Calculated properties

Hf4GeSi3 (space group P2_1/m) by r²SCAN -> volume 17.2 Å³/atom
Pd5Se8 (space group F-43m) by r²SCAN+rVV10 -> volume 21.8 Å³/atom
Sc2SbP (space group P6_3/mmc) by r²SCAN -> volume 22.0 Å³/atom
MgCdSi2As4 (space group I-4) by r²SCAN -> volume 23.6 Å³/atom
YHfN2 (space group R-3m) by r²SCAN -> volume 12.8 Å³/atom
NaInW2O8 (space group P2/c) by r²SCAN -> volume 12.3 Å³/atom [experimental value: volume 12.27 Å³/atom (diffraction)]
ZrCu4Ag (space group F-43m) by r²SCAN -> volume 13.9 Å³/atom
YMnGe (space group Pnma) by r²SCAN+rVV10 -> volume 19.8 Å³/atom [experimental value: volume 19.69 Å³/atom (diffraction)]
Ho2SBr2 (space group R-3m) by rev-vdW-DF2 -> volume 25.4 Å³/atom
SrPbTi2O6 (space group P4/mmm) by r²SCAN -> volume 12.1 Å³/atom
CaY3Se4 (space group I4/mmm) by r²SCAN+rVV10 -> volume 23.9 Å³/atom
Ca2Sn3O8 (space group C2/m) by r²SCANh -> volume 13.7 Å³/atom
Al2AsP (space group P-4m2) by r²SCAN -> volume 21.7 Å³/atom
Fe2Pt3Al (space group Cmmm) by r²SCAN -> volume 14.0 Å³/atom
DyPt2Si2 (space group P4/nmm) by r²SCAN -> volume 17.1 Å³/atom
Ba2GdO4 (space group I4/mmm) by r²SCAN -> volume 18.5 Å³/atom
LaRh2Ge2 (space group I4/mmm) by r²SCAN -> volume 18.7 Å³/atom
Y2FeCrO6 (space group P2_1/c) by r²SCAN+U -> volume 11.1 Å³/atom
Zn5SeS4 (space group I-4) by HSE06 -> volume 20.6 Å³/atom
TiOF2 (space group P4/mmm) by r²SCAN -> volume 14.0 Å³/atom
YCo4Ge6 (space group I-42m) by r²SCAN -> volume 15.0 Å³/atom
Bi8S3 (space group R-3m) by rev-vdW-DF2 -> volume 30.9 Å³/atom
NiCu3 (space group Cmmm) by r²SCAN -> volume 11.2 Å³/atom
In4SnTe7 (space group Pmn2_1) by r²SCAN+rVV10 -> volume 37.7 Å³/atom
Sc5Sb4Se (space group Immm) by r²SCAN -> volume 24.4 Å³/atom
cubic perovskite BaNbO3 (space group Pm-3m) by r²SCAN+rVV10 -> volume 13.7 Å³/atom [experimental value: volume 13.18 Å³/atom (diffraction)]
CaAu5Zn (space group I-4m2) by r²SCAN -> volume 18.9 Å³/atom
SiTeS (space group C2/m) by r²SCAN+rVV10 -> volume 29.8 Å³/atom
Li2SrSiTe4 (space group I-42m) by r²SCAN -> volume 30.3 Å³/atom
Gd2Mn2C3 (space group C2/m) by r²SCAN -> volume 13.6 Å³/atom
Li2HgBi (space group I4/mmm) by r²SCAN+rVV10 -> volume 20.4 Å³/atom
PbPdF4 (space group I4/mcm) by optB86b-vdW -> volume 15.8 Å³/atom